Calculated properties

We ran r2SCAN on CdAlBiTe in R3m and found that its cell volume per atom is 33 Å3/atom. When BaCaAg3 in Cmcm is calculated with r2SCAN, the cell volume per atom is 29 Å3/atom. We ran r²SCAN+rVV10 on Ca4SbBr5 in Cmmm and found that its cell volume per atom is 32 Å3/atom. When KTi(HPO4)(PO4) in Pc is calculated with r²SCAN+U, the cell volume per atom is 13 Å3/atom. When CaCu4P2 in P2_1/c is calculated with r2SCAN, the cell volume per atom is 15 Å3/atom. When CaCdO2 in R-3m is calculated with r2SCAN, the cell volume per atom is 13 Å3/atom. We ran r²SCAN+rVV10 on Y3Sb2Te in Immm and found that its cell volume per atom is 29 Å3/atom. When Zn2OTe in I-42d is calculated with r2SCAN, the cell volume per atom is 18 Å3/atom. When Nb4GaC2 in Cmcm is calculated with r2SCAN, the cell volume per atom is 14 Å3/atom. When Ga2Ti7O6 in C2/m is calculated with r2SCAN, the cell volume per atom is 12 Å3/atom. When NiAs-type CrSb in P63/mmc is calculated with r2SCAN, the cell volume per atom is 21 Å3/atom. In the lab, CrSb (P63/mmc) shows a volume of 19.88 Å³/atom (diffraction). We ran r2SCAN on FeNiSb in F-43m and found that its cell volume per atom is 16 Å3/atom. We ran r²SCANh on MgHgSe2 in Pmn2_1 and found that its cell volume per atom is 28 Å3/atom. When Li2Cr(CO3)(PO4) in P2_1 is calculated with r²SCAN+U, the cell volume per atom is 11 Å3/atom. When Pd8InTe2 in P4mm is calculated with r2SCAN, the cell volume per atom is 17 Å3/atom. When BaSn2 in P63/mmc is calculated with r2SCAN, the cell volume per atom is 32 Å3/atom. Experimentally, BaSn2 (P-3m1) has a volume of 34.65 Å³/atom (293 K, diffraction). We ran r²SCAN+U on MgV3O9 in C2/c and found that its cell volume per atom is 16 Å3/atom. We ran r²SCAN+D4 on orthorhombic GeS and found that its cell volume per atom is 21 Å3/atom. When it is measured, the volume is 20.48 Å³/atom (diffraction). We ran r²SCAN+U on Cu5V2O10 in P-1 and found that its cell volume per atom is 12 Å3/atom. As measured, Cu5V2O10 (P21/c) has a volume of 11.50 Å³/atom (diffraction). We ran r²SCAN+U on Mg2CoNb2O8 in C2/c and found that its cell volume per atom is 11 Å3/atom. We ran r2SCAN on HoNi2Si3 in I4/mmm and found that its cell volume per atom is 15 Å3/atom. When K4Si23 clathrate is calculated with r2SCAN, the cell volume per atom is 20 Å3/atom. In experiments on it, the volume is 20.24 Å³/atom (diffraction). When PbIn2S4 in C2/m (no spin) is calculated with r2SCAN, the cell volume per atom is 25 Å3/atom. As measured, PbIn2S4 (Pnma) has a volume of 22.13 Å³/atom (diffraction). When tetradymite-type Bi2Te2Se is calculated with r²SCAN+D4, the cell volume per atom is 33 Å3/atom.